DFT results

According to DFT-HSE06, Cl₆SnZn (space group No. 148) (+1.5% biaxial strain in the (0001) plane) has a unit-cell parameter a of 6.321 Å, a unit-cell parameter c of 16.70 Å, a D_calc of 3.421 g/cm³, a mean distance to the closest neighbouring atom of 2.461 Å, a d_min(Sn–first shell) of 2.457 Å and a longest Sn bond length in the first coordination shell of 2.457 Å.

According to DFT-r2SCAN, ordered Ag₅Te₂Se₀.₅S₀.₅ (space group No. 5) (at 6 GPa) has a unit-cell parameter a of 4.368 Å, a lattice parameter b of 13.06 Å, a unit-cell parameter c of 12.56 Å, a D_calc of 7.891 g/cm³, a mean distance to the closest neighbouring atom of 2.604 Å and a d_min(Te–first shell) of 2.693 Å.

According to DFT-PBEsol, RhCo3Ni2 (space group Amm2) (+2.4% biaxial strain in the (001) plane) has a unit-cell parameter a of 4.134 Å, a lattice parameter b of 7.727 Å, a unit-cell parameter c of 4.262 Å, a D_calc of 9.686 g/cm³, a mean distance to the closest neighbouring atom of 2.467 Å and a d_min(Ni–first shell) of 2.452 Å.

At the DFT-r2SCAN level, Ag₅Cu₃ (space group No. 38) (-1.6% uniaxial strain along [010]) shows a unit-cell parameter a of 2.860 Å, a lattice parameter b of 5.680 Å, a unit-cell parameter c of 14.88 Å, a D_calc of 10.03 g/cm³, a mean distance to the closest neighbouring atom of 2.634 Å and a d_min(Ag–first shell) of 2.634 Å.

According to DFT-HSE06, monoclinic Ag₂CO₃ (+2% uniaxial strain along [001]) has a unit-cell parameter a of 3.387 Å, a lattice parameter b of 9.661 Å, a unit-cell parameter c of 5.076 Å, a D_calc of 5.575 g/cm³, a mean distance to the closest neighbouring atom of 1.589 Å and a d_min(Ag–first shell) of 2.198 Å. As measured, Ag2CO3 (P21/m) has a = 4.852, b = 9.553, c = 3.255 Å (diffraction structure refinement, on the paper's own axes). As measured, unstrained Ag2CO3 (monoclinic, P21/m) has a density of 6.077 g/cm³ (293 K).

At the DFT-r2SCAN level, CaO₄W (space group No. 88) (-3% uniaxial strain along [001]) shows a unit-cell parameter a of 5.294 Å, a unit-cell parameter c of 11.02 Å, a D_calc of 6.192 g/cm³, a mean distance to the closest neighbouring atom of 1.899 Å, a d_min(O–first shell) of 1.799 Å and a longest O bond length in the first coordination shell of 1.799 Å. Measurements on unstrained CaO4W (scheelite, I41/a) find a = 5.242, c = 11.372 Å (298 K, X-ray diffraction) and a density of 6.06 g/cm³ (298 K).

According to DFT-r2SCAN, Cu₄S₆SnZr (space group No. 8) has a unit-cell parameter a of 6.672 Å, a lattice parameter b of 11.34 Å, a unit-cell parameter c of 6.639 Å, a D_calc of 4.556 g/cm³, a mean distance to the closest neighbouring atom of 2.318 Å and a conventional unit-cell parameter β of 107.7 °.

At the DFT-PBEsol level, Fe2Co3Ga (space group Cmmm) shows a unit-cell parameter a of 3.984 Å, a lattice parameter b of 11.95 Å, a unit-cell parameter c of 2.851 Å, a D_calc of 8.764 g/cm³ and a mean distance to the closest neighbouring atom of 2.422 Å.

According to DFT-r2SCAN, BaCu3O4 (space group Cmmm) (+1.5% uniaxial strain along [001]) has a unit-cell parameter a of 5.511 Å, a lattice parameter b of 10.98 Å, a unit-cell parameter c of 4.003 Å, a D_calc of 5.374 g/cm³, a mean distance to the closest neighbouring atom of 2.035 Å and a d_min(Ba–first shell) of 2.824 Å. As measured, BaCu3O4 (Cmmm) has a = 5.54, b = 10.97, c = 3.94 Å (diffraction, on the paper's own axes).

At the HSE06+D3 level, C₂H₆Cd (space group No. 14) (at 2 GPa) shows a unit-cell parameter a of 6.850 Å, a lattice parameter b of 7.405 Å, a unit-cell parameter c of 7.265 Å, a D_calc of 2.866 g/cm³, a mean distance to the closest neighbouring atom of 1.205 Å and a d_min(Cd–first shell) of 2.126 Å.

At the DFT-PBEsol level, SeSiZr (space group No. 129) shows a unit-cell parameter a of 3.603 Å, a unit-cell parameter c of 8.311 Å, a D_calc of 6.105 g/cm³ and a mean distance to the closest neighbouring atom of 2.676 Å. Measurements on it find a = 3.63 Å (tetragonal) and a density of 5.98 g/cm³ (tetragonal, X-ray density).

At the HSE06+D3 level, ClF₃Ge (space group No. 36) (at 4 GPa) shows a unit-cell parameter a of 6.886 Å, a lattice parameter b of 9.869 Å, a unit-cell parameter c of 4.603 Å, a D_calc of 3.505 g/cm³, a mean distance to the closest neighbouring atom of 1.766 Å and a mean distance d_avg of the 3 nearest atoms from the Ge site of 1.698 Å.

At the DFT-r2SCAN level, Fe14CoCd (space group Cmmm) (+2.4% biaxial strain in the (001) plane) shows a unit-cell parameter a of 5.967 Å, a lattice parameter b of 8.451 Å, a unit-cell parameter c of 7.964 Å, a D_calc of 7.883 g/cm³, a mean distance to the closest neighbouring atom of 2.454 Å and a d_min(Fe–first shell) of 2.380 Å.

According to DFT-PBEsol, AuEu (space group No. 63) has a unit-cell parameter a of 4.020 Å, a lattice parameter b of 11.10 Å, a unit-cell parameter c of 4.597 Å, a D_calc of 11.30 g/cm³, a mean distance to the closest neighbouring atom of 3.012 Å and a d_min(Au–first shell) of 2.922 Å.

At the DFT-r2SCAN level, Ag3Cu5 (space group P2/m) shows a unit-cell parameter a of 5.431 Å, a lattice parameter b of 2.732 Å, a unit-cell parameter c of 7.445 Å, a D_calc of 9.642 g/cm³, a mean distance to the closest neighbouring atom of 2.621 Å and a conventional unit-cell parameter β of 90.97 °.

At the DFT-r2SCAN level, Zr8V (space group I4/mmm) shows a unit-cell parameter a of 11.11 Å, a unit-cell parameter c of 3.205 Å, a D_calc of 6.551 g/cm³, a mean distance to the closest neighbouring atom of 2.976 Å, a d_min(Zr–first shell) of 2.902 Å and a longest Zr bond length in the first coordination shell of 3.421 Å.

According to DFT-r2SCAN, Ir3Se2Te4 (space group C2/m) (-0.75% uniaxial strain along [100]) has a unit-cell parameter a of 19.43 Å, a lattice parameter b of 3.946 Å, a unit-cell parameter c of 5.301 Å, a D_calc of 10.18 g/cm³, a mean distance to the closest neighbouring atom of 2.572 Å and a d_min(Te–first shell) of 2.584 Å.

At the DFT-r2SCAN level, Ta9Ir (space group C2/m) (-2% uniaxial strain along [010]) shows a unit-cell parameter a of 13.97 Å, a lattice parameter b of 4.557 Å, a unit-cell parameter c of 5.709 Å, a D_calc of 17.30 g/cm³, a mean distance to the closest neighbouring atom of 2.797 Å and a d_min(Ta–first shell) of 2.796 Å.

At the DFT-PBEsol level, MoNbPt₆ (space group No. 123) (-1.5% biaxial strain in the (001) plane) shows a unit-cell parameter a of 3.880 Å, a unit-cell parameter c of 8.006 Å, a D_calc of 18.72 g/cm³, a mean distance to the closest neighbouring atom of 2.744 Å, a d_min(Nb–first shell) of 2.744 Å and a longest Nb bond length in the first coordination shell of 2.787 Å.

At the DFT-PBEsol level, Co3Pt (space group I4/mmm) shows a unit-cell parameter a of 3.606 Å, a unit-cell parameter c of 14.40 Å, a D_calc of 13.19 g/cm³, a mean distance to the closest neighbouring atom of 2.547 Å, a d_min(Co–first shell) of 2.546 Å and a longest Co bond length in the first coordination shell of 2.550 Å.

According to DFT-r2SCAN, CoNiCu4Al4 (space group Cm) has a unit-cell parameter a of 11.58 Å, a lattice parameter b of 4.009 Å, a unit-cell parameter c of 6.668 Å, a D_calc of 6.153 g/cm³, a mean distance to the closest neighbouring atom of 2.401 Å and a conventional unit-cell parameter β of 123.3 °.

At the DFT-HSE06 level, AgCd₂Cu₃Si₂Te₈ (space group No. 5) shows a unit-cell parameter a of 8.778 Å, a lattice parameter b of 12.05 Å, a unit-cell parameter c of 8.778 Å, a D_calc of 5.723 g/cm³, a mean distance to the closest neighbouring atom of 2.600 Å and a conventional unit-cell parameter β of 90.03 °.

According to DFT-r2SCAN, CuO (space group No. 160) has a unit-cell parameter a of 3.118 Å, a unit-cell parameter c of 23.84 Å, a D_calc of 5.921 g/cm³, a mean distance to the closest neighbouring atom of 1.916 Å, a d_min(O–first shell) of 1.915 Å and a longest O bond length in the first coordination shell of 1.947 Å. When CuO (C2/c) is measured, the density is 6.45 g/cm³ (298 K).

At the DFT-r2SCAN level, Rb2MoOCl5 (space group I4mm) (-1% biaxial strain in the (110) plane) shows a unit-cell parameter a of 7.085 Å, a unit-cell parameter c of 9.688 Å, a D_calc of 3.143 g/cm³, a mean distance to the closest neighbouring atom of 2.495 Å, a d_min(Rb–first shell) of 3.463 Å and a longest Rb bond length in the first coordination shell of 3.583 Å.

At the DFT-PBEsol level, InRhU (space group No. 189) (+0.5% biaxial strain in the (0001) plane) shows a unit-cell parameter a of 7.156 Å, a unit-cell parameter c of 4.081 Å, a D_calc of 12.55 g/cm³, a mean distance to the closest neighbouring atom of 2.798 Å, a d_min(U–first shell) of 2.962 Å and a longest U bond length in the first coordination shell of 3.308 Å.

According to DFT-r2SCAN, Mo₂S₃ (space group No. 11) (+1% uniaxial strain along [010]) has a unit-cell parameter a of 6.131 Å, a lattice parameter b of 3.238 Å, a unit-cell parameter c of 8.671 Å, a D_calc of 5.700 g/cm³, a mean distance to the closest neighbouring atom of 2.383 Å and a d_min(S–first shell) of 2.321 Å. As measured, unstrained Mo2S3 (monoclinic, P21/m) has a density of 5.91 g/cm³.

At the DFT-r2SCAN level, A15 Nb3Si (space group Pm-3n) (-2.4% biaxial strain in the (111) plane) shows a unit-cell parameter a of 5.057 Å, a D_calc of 7.893 g/cm³, a mean distance to the closest neighbouring atom of 2.598 Å, a d_min(Nb–first shell) of 2.529 Å, a longest Nb bond length in the first coordination shell of 3.194 Å and a lattice strain Δd/d0 of the (111) planes of 2.454 %. In experiments on unstrained Nb3Si (Ni3P type), the density is 7.3 g/cm³. In experiments on unstrained Nb3Si (Pm-3n), a = 5.091 Å (X-ray diffraction).

According to DFT-r2SCAN, MoNb₂O₈ (space group No. 35) (at 5 GPa) has a unit-cell parameter a of 3.748 Å, a lattice parameter b of 20.47 Å, a unit-cell parameter c of 3.898 Å, a D_calc of 4.551 g/cm³, a mean distance to the closest neighbouring atom of 1.840 Å and a d_min(Mo–first shell) of 1.712 Å.

At the DFT-HSE06 level, GeP₂Zn (space group No. 43) shows a unit-cell parameter a of 7.739 Å, a lattice parameter b of 7.734 Å, a unit-cell parameter c of 10.73 Å, a D_calc of 4.137 g/cm³ and a mean distance to the closest neighbouring atom of 2.341 Å. When GeP2Zn (chalcopyrite, I-42d) is measured, the density is 4.17 g/cm³.

According to DFT-r2SCAN, Co₄Nb₈Sb₃Sn (space group No. 8) has a unit-cell parameter a of 10.79 Å, a lattice parameter b of 7.381 Å, a unit-cell parameter c of 7.837 Å, a D_calc of 8.641 g/cm³, a mean distance to the closest neighbouring atom of 2.537 Å and a conventional unit-cell parameter β of 115.8 °.

At the DFT-HSE06 level, SrPbGe2O6 (space group Fm-3m) (+1.5% uniaxial strain along [111]) shows a unit-cell parameter a of 7.661 Å, a D_calc of 7.922 g/cm³, a mean distance to the closest neighbouring atom of 2.071 Å, a d_min(O–first shell) of 1.915 Å, a longest O bond length in the first coordination shell of 1.916 Å and a mean lateral strain ε_lat of -0.254 %.

At the DFT-r2SCAN level, Mg2Zr2Mn (space group I4/mmm) (-2% uniaxial strain along [110]) shows a unit-cell parameter a of 3.125 Å, a unit-cell parameter c of 20.77 Å, a D_calc of 4.686 g/cm³, a mean distance to the closest neighbouring atom of 2.851 Å, a d_min(Zr–first shell) of 2.668 Å and a longest Zr bond length in the first coordination shell of 2.746 Å.